DFT results

According to SevenNet-l3i5 (machine-learned potential), Hf2Zr3CN4 in R-3m has a Hill-averaged shear modulus G_H of 129.6 GPa, an aggregate Young's modulus Y (VRH) of 331.8 GPa, a second-order elastic constant C11 of 419.1 GPa, a second-order elastic constant C12 of 163.1 GPa, a second-order elastic constant C13 of 178.1 GPa and a second-order elastic constant C33 of 388.6 GPa.
At the PBEsol level, Y2ScInN4 in P2/m (-2.4% biaxial strain in the (001) plane) shows a lowest zone-centre optic mode frequency (negative when imaginary) of 107.5 cm-1.
According to PET-OMAD-S (machine-learned potential), Ta6VC7 in Immm (remark: without LO-TO splitting) has a highest Γ-point phonon frequency of 723 cm-1.
According to revTPSS, Ti3Co3GeSi2 in P-62m has a calculated E_gap of 0.00 eV.
According to MACE-MPA-0 (machine-learned potential), CrCTe in Pmn21 (-2% biaxial strain in the (010) plane) (remark: doubtful: it relaxed to a cell whose proportions differ from the given one's by over 8%) has an E_strain of 4.543 meV atom⁻¹ and a direction-averaged in-plane stress σ_ip (positive for tension) of -2.421 GPa.
According to GLLB-SC, Sr3ReH7 in P63/mmc (+3% uniaxial strain along [0001]) has a directionally averaged hole effective mass (harmonic mean) of 2.799 m₀.
At the LDA level, HfTiTaN3 in P-3m1 (P-3m1 order with 33% unlike pairs) shows a N(E) within ~0.4 eV of E_F of 0.376 states/eV per atom, a Hill-averaged shear modulus G_H of 179.4 GPa, an aggregate Young's modulus Y (VRH) of 454.5 GPa, a highest Γ-point phonon frequency of the simulation cell of 584.3 cm-1, a relative energy vs. P3m1 ordering of 0.267 meV atom⁻¹ and a Poisson's ratio (Voigt–Reuss–Hill average) of 0.267.
Measurements on Al2SiO5 (Pnnm) find a = 7.799, b = 7.905, c = 5.559 Å (295 K, diffraction, on the paper's own axes). Measurements on unstrained Al2SiO5 (andalusite, Pnnm) find a density of 3.145 g/cm³ (natural chiastolite, crystal density). At the PBE level, andalusite (Al2SiO5) (biaxially strained by -0.75% in the (001) plane) shows a cell length a of 7.818 angstrom, a unit-cell parameter b of 7.921 angstrom, a c-axis length of 5.637 angstrom, a density of 3.083 g cm⁻³, a mean NN distance of 1.713 angstrom and a minimum first-shell distance around O of 1.632 angstrom.
At the PBE level, CaTi2O4 in Cmcm (ε_[010] = +0.8%, uniaxial) shows a N(E) within ~0.4 eV of E_F of 0.417 states/eV per atom, an E_strain of 0.438 meV atom⁻¹ and an axial stress under uniaxial loading (tensile positive) of 1.724 GPa.
At the SevenNet-l3i5+D3(BJ) (machine-learned potential) level, MgCd4O5 in R3m shows a B_0 of 105 GPa.
According to PBEsol, HfZr3O8 in P-42m has a calculated E_gap of 4.08 eV.
According to PBEsol, a sheet of ZrSnS4 has an E_vac − E_CBM of 6.31 eV.
At the HSE06@PBE level, InGa2P3 in I-4m2 ((110) plane strained biaxially by +2.25%, remaining dimensions unchanged) shows a calculated E_gap of 1.67 eV.
At the HSE06@PBE level, a sheet of SnGeSeTe (-0.8% in-plane uniaxial strain perpendicular to the shortest lattice vector) (remark: doubtful) shows an E_vac − E_CBM of 3.00 eV.
At the PBE level, a sheet of WPI (+1.5% equibiaxial in-plane strain) (remark: doubtful) shows a N(E) within ~0.2 eV of E_F of 0.457 states/eV per atom.
At the LDA level, MgZnTe2 in P3m1 (remark: doubtful) shows a lowest zone-centre optic mode frequency (negative when imaginary) of 32.25 cm-1.
At the SevenNet-0 (machine-learned potential) level, Fe2CoNi5 in Pmmm (biaxially strained by -2.4% in the (100) plane) shows an average volume per atom of 10.9 A^3/atom.
According to LDA, B32 LiAl (biaxially strained by -1.5% in the (001) plane) has a N(E) within ~0.2 eV of E_F of 0.179 states/eV per atom and an average band velocity magnitude at E_F of 5.490 10⁵ m/s.
At the HSEsol level, CsNa2CuS2 in P4mm shows a calculated E_gap of 1.41 eV.
According to PBE, K2Ca2AsSb in P4mm has a B_0 of 20 GPa.
At the PET-OMat-S (machine-learned potential) level, SnSi5 in P3m1 shows an E_form of 0.11 eV per atom.
At the PBE level, TiCoP in Pnma shows a total magnetic moment per atom of 0.00 μB per atom.
At the r2SCAN level, Cd4SeSTe2 in Pm (biaxially strained by -2.4% in the (001) plane) shows a cell length a of 7.096 angstrom, a unit-cell parameter b of 4.335 angstrom, a c-axis length of 7.899 angstrom, a density of 5.577 g cm⁻³, a mean NN distance of 2.635 angstrom and a minimum first-shell distance around S of 2.530 angstrom.
At the LDA level, KTiPCl in R3m (constrained to the KTiPBr lattice) shows a N(E) within ~0.2 eV of E_F of 0.586 states/eV per atom, an average band velocity magnitude at E_F of 0.906 10⁵ m/s, a spin polarization near the Fermi level of 79.12 % and a maximum local spin moment of 0.674 μB.